Computed values

We ran HSE06@PBE on In4Te2SeS in P3m1 and found that its computed maximum gap around the Fermi energy is 0.474 eV and its computed HOMO-LUMO gap is 0.474 eV. We ran HSE06+D3(BJ) on AlNbO4 in Pbcn, No. 60 and found that its computed maximum gap around the Fermi energy is 4.236 eV and its computed HOMO-LUMO gap is 4.236 eV. When Na6LiAgS4 in P-1, No. 2 is calculated with HSE06@PBE, the computed maximum gap around the Fermi energy is 3.446 eV and the computed HOMO-LUMO gap is 3.446 eV. When the neutral V(Al) defect (4-fold site) in Bi2Al4O9 in Pbam, No. 55 (30-atom cell) is calculated with HSE06@PBE, the computed maximum gap around the Fermi energy is 1.791 eV, the computed HOMO-LUMO gap is 0.721 eV, the total spin moment per cell is 3 Bohr magnetons and the max. atomic spin moment ms is 0.403 Bohr magnetons. We ran LDA+U on Si substituting for Al in 2H-CuAlO2 in P63/mmc (1 in 8) and found that its computed maximum gap around the Fermi energy is 1.603 eV and its computed HOMO-LUMO gap is 0.000 eV. We ran DFT (PBEsol) on a neutral Al vacancy (site 3 of 3) in ScAl3O6 in R3 (40-atom cell) and found that its computed maximum gap around the Fermi energy is 4.657 eV and its computed HOMO-LUMO gap is 0.000 eV. When the Sb(Se) defect in ordered Mg0.5Zn0.5S0.75Se0.25 in P3m1, No. 156 (1 in 4) is calculated with HSEsol, the computed maximum gap around the Fermi energy is 1.534 eV and the computed HOMO-LUMO gap is 0.000 eV. When MoSeTe in P-6m2, No. 187 is calculated with B3LYP+D3(BJ)-ATM, the computed maximum gap around the Fermi energy is 1.043 eV and the computed HOMO-LUMO gap is 1.043 eV. We ran DFT (PBE) on LiPN2 in I-42d, No. 122 and found that its computed maximum gap around the Fermi energy is 3.803 eV and its computed HOMO-LUMO gap is 3.803 eV. We ran mBJ on ordered SnSe1.25S0.75 in Cm, No. 8 and found that its computed maximum gap around the Fermi energy is 1.133 eV and its computed HOMO-LUMO gap is 1.133 eV. When BiSbN2F2 in C2/c, No. 15 is calculated with r2SCAN meta-GGA, the computed maximum gap around the Fermi energy is 2.174 eV and the computed HOMO-LUMO gap is 2.174 eV. When Mg2Zn3S5 in Cm is calculated with HSE06@PBE, the computed maximum gap around the Fermi energy is 3.401 eV and the computed HOMO-LUMO gap is 3.401 eV. We ran HSE06@PBE on the neutral V(Se) defect (site 3 of 5) in ordered Cd0.2Zn0.8Se in Cm, No. 8 (30-atom cell) and found that its computed maximum gap around the Fermi energy is 1.950 eV and its computed HOMO-LUMO gap is 1.950 eV. Experimentally, Cd0.2Zn0.8Se (alloy, zincblende, F-43m) has a band gap of 2.37 eV (film, 300 K, spectroscopic ellipsometry). When ordered ZnS0.5Se0.5 in R3m, No. 160 is calculated with HSE06@PBE, the computed maximum gap around the Fermi energy is 2.520 eV and the computed HOMO-LUMO gap is 2.520 eV. When the Ga(Ti) defect in tausonite (SrTiO3) (1 in 8) is calculated with r2SCAN meta-GGA, the computed maximum gap around the Fermi energy is 2.313 eV and the computed HOMO-LUMO gap is 0.000 eV. Experimentally, undoped SrTiO3 (Pm-3m) has a band gap of 3.2 eV (bulk). We ran HSE06+D4 on the neutral V(O) defect (site 8 of 8) in ordered Cd0.25Zn0.75O in Cm, No. 8 (32-atom cell) and found that its computed maximum gap around the Fermi energy is 1.463 eV and its computed HOMO-LUMO gap is 1.463 eV. When Cd0.25Zn0.75O (alloy, P63mc) is measured, the band gap is 2.46 eV (film, near-band-edge luminescence). We ran rSCAN on HfSn3O8 in Cmmm, No. 65 and found that its computed maximum gap around the Fermi energy is 2.548 eV and its computed HOMO-LUMO gap is 2.548 eV. We ran HSE06 hybrid DFT on the neutral Ge(Si) defect in ordered Ge0.875Si0.125 in Amm2, No. 38 (32-atom cell) and found that its computed maximum gap around the Fermi energy is 0.821 eV and its computed HOMO-LUMO gap is 0.821 eV. We ran PBE0 on the neutral V(Se) defect in Hg2ZnS2Se in P3m1, No. 156 (24-atom cell) and found that its computed maximum gap around the Fermi energy is 1.867 eV and its computed HOMO-LUMO gap is 1.867 eV. When ordered Cs0.5Na0.5HO in Pm, No. 6 is calculated with r²SCAN0, the computed maximum gap around the Fermi energy is 5.016 eV and the computed HOMO-LUMO gap is 5.016 eV. We ran PBE0 on the Cl(S) defect (next to 3 Ti) in TiSnS4 in P-3m1, No. 164 (1 in 16) and found that its computed maximum gap around the Fermi energy is 0.997 eV and its computed HOMO-LUMO gap is 0.000 eV. When Hf3N2O3 in Cmcm is calculated with HSE03, the computed maximum gap around the Fermi energy is 4.371 eV and the computed HOMO-LUMO gap is 4.371 eV. When GeSiO4 in Cmmm (under +1.6% of biaxial strain in the (001) plane ({001} on the underlying tetragonal axes)) is calculated with DFT (PBE), the computed maximum gap around the Fermi energy is 2.585 eV and the computed HOMO-LUMO gap is 2.585 eV. When the neutral Ir(Sb) defect in IrSb3 in Im-3, No. 204 (32-atom cell) is calculated with HSE06 hybrid DFT (remark: doubtful: the step to a band edge, which was taken from another method's bands, may not hold here), the computed maximum gap around the Fermi energy is 0.690 eV and the computed HOMO-LUMO gap is 0.690 eV. We ran DFT-LDA on the Zn(Al) defect in α-RbAlF4 in P4/mbm, No. 127 (1 in 4) and found that its computed maximum gap around the Fermi energy is 6.856 eV and its computed HOMO-LUMO gap is 0.051 eV. We ran PBE0 on the neutral V(Si) defect in LiNbO3-type MgSiO3 (40-atom cell) and found that its computed maximum gap around the Fermi energy is 5.696 eV, its total spin moment per cell is 4 Bohr magnetons and its max. atomic spin moment ms is 0.546 Bohr magnetons. As measured, undoped MgSiO3 (enstatite, Pbca) has a band gap of 8.8 eV (300 K, normal-incidence specular reflectance). We ran DFT (PBEsol) on the neutral H(i) defect in ordered YTa0.5Nb0.5O4 in C2, No. 5 (24-atom cell) and found that its computed maximum gap around the Fermi energy is 3.210 eV and its computed HOMO-LUMO gap is 0.136 eV. When the Co(Al) defect in orthorhombic CsAlH4 (1 in 4) is calculated with r2SCAN meta-GGA, the computed maximum gap around the Fermi energy is 2.810 eV and the computed HOMO-LUMO gap is 2.810 eV. We ran HSE06 hybrid DFT on N substituting for O in a sheet of MgTiO3 (1 in 18) (remark: doubtful) and found that its computed maximum gap around the Fermi energy is 2.606 eV. When the neutral V(Mg) defect (site 3 of 4) in ordered MgS0.25Te0.75 in P3m1, No. 156 (32-atom cell) is calculated with r2SCAN meta-GGA, the computed maximum gap around the Fermi energy is 2.287 eV and the computed HOMO-LUMO gap is 0.000 eV. When the Sb(As) defect (site 4 of 4) in Ga5BAs6 in Pmm2, No. 25 (1 in 12) is calculated with HSE06@PBE, the computed maximum gap around the Fermi energy is 1.003 eV and the computed HOMO-LUMO gap is 1.003 eV. We ran DFT (PBE) on Al3B2P5 in Cm and found that its computed maximum gap around the Fermi energy is 0.573 eV and its computed HOMO-LUMO gap is 0.573 eV.